{"compound": "NaB₂F₇", "space_group": "C2, No. 5", "method": "r²SCAN", "volume [Å³/atom]": 14.2}
{"compound": "CsScO₂", "space_group": "Cmce, No. 64", "method": "r²SCAN", "formation energy [eV/atom]": -2.86}
{"compound": "AgInSn2S6", "space_group": "C2/m", "method": "r2SCAN, of the electrons alone, at long wavelengths", "refractive index": 2.695, "birefringence": 0.368}
{"compound": "NaInO₂", "space_group": "R3̄m, No. 166", "method": "r²SCAN", "volume [Å³/atom]": 12.4}
{"compound": "Rb₂NiO₂", "space_group": "I4/mmm, No. 139", "method": "GGA-PBE", "volume [Å³/atom]": 23.7, "experiment": "volume = 22.82 Å³/atom (diffraction)"}
{"compound": "Eu₄Sb₂O", "space_group": "I4/mmm, No. 139", "method": "r²SCAN", "volume [Å³/atom]": 28.5}
{"compound": "YbLuAu₂", "space_group": "Fm3̄m, No. 225", "method": "GGA-PBE", "density [g/cm³]": 13.62, "energy above competing phases [meV/atom]": 24, "cohesive energy [eV/atom]": 3.83, "states at Fermi level [per eV per atom]": 0.95}
{"compound": "Cs₂CaLaBr₆", "space_group": "R3m, No. 160", "method": "r²SCAN", "formation energy [eV/atom]": -2.13}
{"compound": "TlLaMnO₄", "space_group": "P4/nmm, No. 129", "method": "r2SCAN+rVV10", "volume [Å³/atom]": 14.2}
{"compound": "LiBeH3", "space_group": "C2/c", "method": "GGA-PBE", "formation energy [eV/atom]": -0.21}
{"compound": "NbTeSCl₂", "space_group": "Cm, No. 8", "method": "r2SCAN+rVV10", "barrier to sliding [meV/Å²]": 4.18}
{"compound": "CsBaTaO₄", "space_group": "Pnma, No. 62", "method": "HSEsol", "theoretical band gap [eV]": 5.99}
{"compound": "CaSc₂HfO₆", "space_group": "P2₁, No. 4", "method": "r²SCAN", "net magnetic moment [μB/atom]": 0.00}
{"compound": "Cs₂PbMgBr₆", "space_group": "Fm3̄m, No. 225", "method": "r2SCAN+rVV10", "net magnetic moment [μB/atom]": 0.00}
{"compound": "Na2CuBe3P3", "space_group": "Imm2", "method": "GGA-PBE", "theoretical least direct gap [eV]": 0.63}
{"compound": "LaCuGa2", "space_group": "Cmcm", "method": "r2SCAN+rVV10", "density [g/cm³]": 7.07, "energy above competing phases [meV/atom]": 15, "cohesive energy [eV/atom]": 4.21, "states at Fermi level [per eV per atom]": 0.56}